Calculated properties

| Crystal | Symmetry | Case | Functional | Theoretical lowest direct bandgap [eV] | lab value |
|---|---|---|---|---|---|
| Al2GaN3 | No. 44 | (001) biaxial strain, ε = -2% | DD-r2SCANH | 5.427 | Al2GaN3 (alloy, P63mc): band gap 4.87 eV (film, optical transmittance and reflectance) |
| WMoS4 | R3m | - | DD-RSH-CAM | 1.917 | Mo0.5W0.5S2 (alloy, 2H, P63/mmc): smallest direct gap 1.94 eV (80 K, reflectance spectroscopy) |
| Ga5B3As8 | R3m | - | HSE | 0.870 | - |
| AgCdIrH6 | F-43m | - | LDA (VWN) | 2.704 | - |